Compound	Symmetry	Case	Theory	Remark	Result	measured
argyrodite-type Ag7AsS6	-	-	HSE06	-	atomic volume 21.3 Å3/atom	volume 20.52 Å³/atom (diffraction)
CsIO3 (caesium iodate)	R3m	-	revPBE+D3	-	calculated band-gap energy 3.15 eV	band gap 4.2 eV (powder)
YbNaP2S6	P-1	-	r²SCAN+D4	-	lattice constant a 6.863 Å; b 7.067 Å; cell length c 9.101 Å; interaxial angle alpha 87.31 deg; beta 87.73 deg; angle between the a and b axes 88.43 deg	-
sinoite (disilicon dinitride oxide)	-	-	revPBE+D3	-	elastic stiffness coefficient c33 301 GPa; elastic stiffness coefficient c44 132 GPa; elastic stiffness coefficient c66 71.0 GPa	-
TaTlS3	Pnma	-	PBEsol	-	formation energy from the elements -0.80 eV atom⁻¹	-
FeTi	Pm-3m	-	r²SCAN+D3	-	formation energy from the elements -0.26 eV atom⁻¹	formation enthalpy -45 kJ/mol (298 K, solution calorimetry in liquid Al)
In4(P2S6)3	P21/c	-	SCAN	-	formation energy from the elements -0.48 eV atom⁻¹	-
PbFeO4B	Pnma	-	HSE06	-	μ_spin(Fe) 3.99 μB	-
Na2Ti2Sb2O	I4/mmm	-	PBEsol	-	longitudinal elastic wave velocity 4.35 km s⁻¹; transverse sound speed cT 2.27 km s⁻¹; TD 276 K	Debye temperature 209 K (calorimetric, low-temperature heat capacity fit)
rock salt silver monofluoride	-	-	vdW-DF-cx	-	atomic volume 14.8 Å3/atom	volume 14.89 Å³/atom (diffraction)
Ru2USi2	I4/mmm	-	optB88-vdW	-	atomic volume 16.6 Å3/atom	volume 16.30 Å³/atom (diffraction)
rutile ferrous fluoride	P42/mnm	-	vdW-DF-cx	-	polycrystalline shear modulus G 31.0 GPa; E_iso 84.6 GPa; polycrystalline Poisson's ratio ν 0.362; elastic stiffness coefficient c11 115 GPa; elastic stiffness coefficient c12 93.2 GPa; elastic stiffness coefficient c13 87.7 GPa	C11 126.5 GPa (1.5 K), C12 98.7 GPa (at 1.5 K), C13 93.04 GPa (1.5 K)
Ta4AlC3	P63/mmc	-	r2SCAN	the same as without the splitting, since it is a metal in r²SCAN	ω_max(Γ) with LO-TO splitting 714 1/cm	-
Pt3Co	Pm-3m	-	HSE06	-	μ_spin(Co) 2.51 μB; μ_spin(Pt) 0.34 μB	ordered moment 1.64 μB (for Co, polarized neutron diffraction), ordered moment 0.26 μB (L1_2 ordered, for Pt, bulk, chemically ordered, polarized neutron scattering)
TaCl4 (tantalum(IV) chloride)	C2/m	-	optB88-vdW	-	lattice constant a 11.778 Å; b 6.801 Å; cell length c 8.199 Å; beta 131.78 deg	a = 11.898, b = 6.775, c = 8.145 Å (diffraction cell quoted from ICSD 402406, on the paper's own axes)
MnP-type NiSi	Pnma	-	r2SCAN	-	formation energy from the elements -0.47 eV atom⁻¹	formation enthalpy -85.772 kJ/mol
PbBrF (lead bromofluoride)	P4/nmm	-	HSE06+D3	-	bulk modulus 50 GPa	-
spinel cobalt(II) chromite	-	-	revTPSS	-	atomic volume 10.3 Å3/atom	volume 10.34 Å³/atom (diffraction)
AsSeI	P21/c	on the r2SCAN+rVV10 structure	HSE06	it relaxed far from the starting structure	calculated minimum vertical gap between the valence and conduction bands 2.12 eV	-
scacchite (manganese dichloride)	R-3m	-	revPBE+D3	D3 may have made this false	calculated band-gap energy 2.17 eV	-
zinc blende mercuric selenide	-	-	AM05	-	TO phonon frequency at Γ 119 1/cm	zone-centre TO phonon 130 cm⁻¹
Ca12Al14O33	I-4	-	HSE06	-	ω_max(Γ) with LO-TO splitting 935 1/cm	-
cubic trihafnium tetranitride	-	-	revPBE	-	elastic stiffness coefficient c33 344 GPa; elastic stiffness coefficient c44 91.4 GPa; elastic stiffness coefficient c66 91.4 GPa	-
tarapacaite (potassium chromate(VI))	-	-	PBE+D3	without LO-TO splitting	ω_max(Γ) 945 1/cm	-